First-principles data

Crystal  Space group  System  Functional  Mean atomic volume [Å³/atom]  experimental value
tetragonal H8Si  I-4m2  at 2 GPa  DFT-LDA  7.1  -
BaMgIn3  I-4m2  at 1 GPa  GGA-PBEsol  27.7  -
trigonal Co2Ga2Ge  P-3m1  -1% biaxial strain in the (0001) plane  r2SCAN meta-GGA  13.1  -
monoclinic InLa4PbRh4  C2/m  -  optPBE-vdW  24.3  -
monoclinic Br2C18F10N2S2  P21/c  at 4 GPa  HSE06+D3  12.1  Br2C18F10N2S2 (P21/c) at ambient pressure: volume = 14.10 Å³/atom (110 K, diffraction)
monoclinic ordered Al0.25Ga0.75SBr  Cm  -  PET-OMAD-S+D3(BJ) (machine-learned potential)  23.6  -
cubic NbO2  Fm-3m  -  vdW-DF3-opt2  10.3  NbO2 (I41/a): volume = 11.59 Å³/atom (diffraction)
NbAs  I41md  -1.5% uniaxial strain along [110]  HSEsol  16.8  unstrained NbAs (I41md): volume = 17.39 Å³/atom (diffraction)
tetragonal BeCu2GeS4  I-4  -1% biaxial strain in the (001) plane  PET-OMat-S+D3(BJ) (machine-learned potential)  16.7  -
tetragonal Fe2O5SrY  P4/mmm  -  r2SCAN meta-GGA  12.2  -
Ag4PbBi  F-43m  -  DFT-LDA  20.4  -
rhombohedral HfO3Pb  R3c  -  GGA-PBEsol  14.0  HfO3Pb (Pbam): volume = 14.10 Å³/atom (100 K, diffraction)
α-TeVO4  P21/c  +1% biaxial strain in the (100) plane  PET-OMat-S+D3(BJ) (machine-learned potential)  12.9  unstrained TeVO4 (P21/c): volume = 13.41 Å³/atom (diffraction)
Sn2H2Cl4  P21/c  -  r²SCAN+rVV10  24.6  -
cubic CS2  Pa-3  -  SCAN+rVV10  25.5  -
trigonal ordered Hf1.5Zr0.5NTe  P3m1  -  r2SCAN meta-GGA  17.3  -